| Compound | Space group | System | Theory | Remark | Result | expt. |
|---|---|---|---|---|---|---|
| Ni5InTe | P4/mmm | neutral Ni on the Te site, 28-atom cell | TM | - | density of states within about 0.4 eV of the Fermi level 0.928 states/eV per atom; spin polarisation near the Fermi level -11.70 %; net spin moment of the cell 1.333 μB; largest spin moment on one atom 0.568 μB | - |
| (11-20) TaTi2O6 surface | P-31m | 9.9 Å film | PBEsol | - | work function 4.35 eV | - |
| CZTSe | I-42m | Rh dopant on a Sn site, 1 in 4 | r2SCAN | - | substitution energy 1.38 eV | - |
| Y3Bi2S | P-3m1 | P dopant on a Bi site, 1 in 8 | r²SCAN+SOC | - | density of states within about 0.4 eV of the Fermi level 0.310 states/eV per atom | - |
| (100) CaMgSb surface | I4/mmm | 6.6 Å film | LDA | doubtful: it includes the strain energy of another functional's geometry | surface energy 1.03 J/m2 | - |
| Lu2S3O | Cm | - | PBEsol | - | volume 19.2 Å³/atom | - |
| Au12AgZn3 | P4/mmm | neutral Zn-on-Au antisite (site 5 of 5), 32-atom cell, from the pure elements | MACE-MPA-0 (machine-learned potential) | - | formation energy -0.24 eV | - |
| GaAl6N3P4 | R3m | - | HISS | - | calculated widest gap near the Fermi level 0.602 eV; calculated gap between filled and empty levels 0.602 eV | - |
| niobium monosulfide | P3m1 | Zn dopant on a Nb site, 1 in 18 | r2SCAN | - | substitution energy 1.78 eV | - |
| C15 NbCo2 | Fd-3m | Pt dopant on a Nb site, 1 in 8 | HSEsol | - | density of states within about 0.4 eV of the Fermi level 0.467 states/eV per atom; spin polarisation near the Fermi level 8.10 %; net spin moment of the cell 34.57 μB; largest spin moment on one atom 2.225 μB | - |
| barium zincate | Cmcm | neutral vacancy on the O sublattice (site 2 of 2), 32-atom cell, from the pure elements | r²SCAN+D4 | - | formation energy 4.94 eV | - |
| Cd2ZnSe3 | P3m1 | - | HISS | - | calculated widest gap near the Fermi level 2.027 eV; calculated gap between filled and empty levels 2.027 eV | Cd2ZnSe3 (alloy, P63mc): band gap = 1.99 eV (295 K, photoluminescence) |